Computed values

As1 Au3 Se4 (P-43m); HSE06; average volume per atom 25.5 Å3/atom
C12H16Cl2AuN4O2 (P-1); r2SCAN+D3(BJ); average volume per atom 10.0 Å3/atom
La4Au3Ga (Pmm2); mBEEF; average volume per atom 27.3 Å3/atom
N3 O1 Sc2 Ta1 (Immm); PBEsol; average volume per atom 12.5 Å3/atom
C3 Mo1 Ta1 Ti1 (P3m1); PBEsol; average volume per atom 10.3 Å3/atom
C$_{10}$H$_{6}$Cl$_{2}$N$_{2}$S$_{2}$ (P-1); rVV10; average volume per atom 12.3 Å3/atom [lab value: volume 12.72 Å³/atom (153 K, diffraction)]
MoWGe4 (Cmmm), at 4 GPa; r²SCAN; average volume per atom 14.7 Å3/atom
Ag2SiO3 (P212121), +0.8% uniaxial strain along [010]; MACE-MPA-0+D3(BJ) (machine-learned potential); average volume per atom 13.7 Å3/atom [lab value: unstrained Ag2SiO3 (P212121): volume 13.35 Å³/atom (diffraction)]
Ba1 O8 Ta3 (C2/m); BEEF-vdW; average volume per atom 18.3 Å3/atom
Ba3 O1 S2 (P-3m1), P-3m1 ordering, 17% unlike pairs; SevenNet-l3i5 (machine-learned potential); average volume per atom 29.2 Å3/atom
Ba2TeSeS2 (Pm); r2SCAN+D3(BJ); average volume per atom 32.1 Å3/atom
Ir2Ga2Ge (P-3m1); SG4 (remark: doubtful: it relaxed to a cell whose proportions differ from the given one's by over 8%); average volume per atom 15.7 Å3/atom
ScTi2AsO6 (R3); PBEsol; average volume per atom 11.4 Å3/atom
Mo1 Ta2 Ti1 (Fm-3m); r²SCAN; average volume per atom 17.0 Å3/atom
Ge6SiC (P3m1), -3.6% biaxial strain in the (0001) plane; r²SCAN; average volume per atom 18.6 Å3/atom
ordered ZnSiAs$_{1.5}$P$_{0.5}$ (C2); vdW-DF-cx; average volume per atom 21.4 Å3/atom
C1 Si1 Sn3 (Ima2), at a pressure of 4 GPa; PET-OMat-S (machine-learned potential); average volume per atom 20.0 Å3/atom
ZnS (P63mc), +2.4% uniaxial strain along [11-20]; PBEsol; average volume per atom 19.4 Å3/atom [lab value: unstrained ZnS (4-layer polytype, P63mc): volume 19.81 Å³/atom (diffraction)]
ordered In$_{0.6}$Al$_{0.4}$Sb$_{0.6}$As$_{0.4}$ (Cm); HSE06; average volume per atom 29.7 Å3/atom
TiSi2-type TiGe$_{2}$, -1.5% [010] uniaxial strain; r²SCAN; average volume per atom 15.6 Å3/atom [lab value: unstrained TiGe2 (Fddd): volume 15.97 Å³/atom (diffraction)]
Ag1 Ta1 (P4/mmm); PBEsol; average volume per atom 16.9 Å3/atom
2H-NbSe$_{2}$ (P6$_{3}$/mmc); LDA; average volume per atom 21.0 Å3/atom [lab value: volume 21.44 Å³/atom (diffraction)]
Pt1 Rh3 Y4 (P4/mmm), (110) biaxial strain, ε = +3%; PBEsol; average volume per atom 20.2 Å3/atom
Ga2TeSe (P-3m1), P-3m1 order with 17% unlike pairs; r2SCAN+D3(BJ); average volume per atom 27.4 Å3/atom
Mg4CuPdGe2 (P-6m2), -1% uniaxial strain along [1-100]; r²SCAN; average volume per atom 17.6 Å3/atom
Cu1 Na1 Se1 (P6$_{3}$/mmc); r²SCAN; average volume per atom 20.0 Å3/atom [lab value: Cu1 Na1 Se1 (P4/nmm): volume 19.11 Å³/atom (diffraction)]
Al6 Ru5 (Immm); PET-OMat-S (machine-learned potential); average volume per atom 14.6 Å3/atom
Ge1 Hf1 O6 Zn2 (R3); SevenNet-0 (machine-learned potential); average volume per atom 11.0 Å3/atom
SnBiSe3 (R-3), +1.6% biaxial strain in the (0001) plane; rev-vdW-DF2; average volume per atom 29.8 Å3/atom
Ag1 Mo1 Nb2 Ru4 (P4/mmm); rMS-RPBEl; average volume per atom 15.3 Å3/atom
Al1 Gd1 Pd1 (Pnma); r²SCAN; average volume per atom 20.1 Å3/atom
MoAl2 (P6422); r2SCAN+SOC; average volume per atom 15.2 Å3/atom